DFT results

BaSiO3 (Amm2, No. 38) (+2% biaxial strain in the (001) plane) was studied in MACE-MPA-0 (machine-learned potential), where its cell volume per atom equals 14.4 Å^3/atom. InGaZnO4 (R3m, No. 160) (+1.5% biaxial strain in the (0001) plane) was studied in PET-OMAD-S (machine-learned potential), where its cell volume per atom equals 11.9 Å^3/atom. Within r2SCAN, Ni (Fm-3m, No. 225) is found to have a cell volume per atom of 10.5 Å^3/atom. In the lab, it shows a volume of 10.94 Å³/atom (diffraction). Within PBEsol, ordered Mg1.5Zn1.5Al2N4 (C2, No. 5) (+1.5% uniaxial strain along [010]) is found to have a cell volume per atom of 11.2 Å^3/atom. TiCoSi (P-62m, No. 189) was studied in PBEsol, where its cell volume per atom equals 12.6 Å^3/atom. CdZnPBr (Cm, No. 8) was studied in PBE, where its cell volume per atom equals 25.2 Å^3/atom. FeNiB8 (C2/m, No. 12) was studied in PET-OMat-S (machine-learned potential), where its cell volume per atom equals 7.5 Å^3/atom. AuLiTe4 (P2/c, No. 13) was studied in r2SCAN, where its cell volume per atom equals 29.9 Å^3/atom. Within rigid-ion Morse (force field), rutile-type SiO2 (at 4 GPa) is found to have a cell volume per atom of 8.2 Å^3/atom. In experiments on SiO2 (P42/mnm) at ambient pressure, the volume is 7.75 Å³/atom (diffraction). antifluorite Mg2Sn (Fm-3m) (at 1 GPa) was studied in PBEsol, where its cell volume per atom equals 25.0 Å^3/atom. In experiments on Mg2Sn (Fm-3m) at ambient pressure, the volume is 25.80 Å³/atom (diffraction). Within PET-MAD-S 1.6 (machine-learned potential), ordered NiGe0.5Si0.5 (Pmn21, No. 31) (-0.75% uniaxial strain along [001]) is found to have a cell volume per atom of 12.6 Å^3/atom. Within PBE, ordered Sn0.75Ge0.25Te0.75Se0.25 (R3m, No. 160) is found to have a cell volume per atom of 31.5 Å^3/atom. In2SbBi (P-4m2) was studied in LDA, where its cell volume per atom equals 35.0 Å^3/atom. Mo2CoS4 (C2/m, No. 12) (+0.5% biaxial strain in the (001) plane) was studied in GFN1-xTB (tight binding), where its cell volume per atom equals 16.1 Å^3/atom. In the lab, unstrained Mo2CoS4 (C2/m) shows a volume of 15.82 Å³/atom (diffraction). ordered RbAgSi0.5Ge0.5O3 (C2, No. 5) was studied in PBEsol, where its cell volume per atom equals 16.4 Å^3/atom. Ag2CuAl (Cm, No. 8) (Cm order with 100% unlike pairs) was studied in r2SCAN, where its cell volume per atom equals 15.1 Å^3/atom.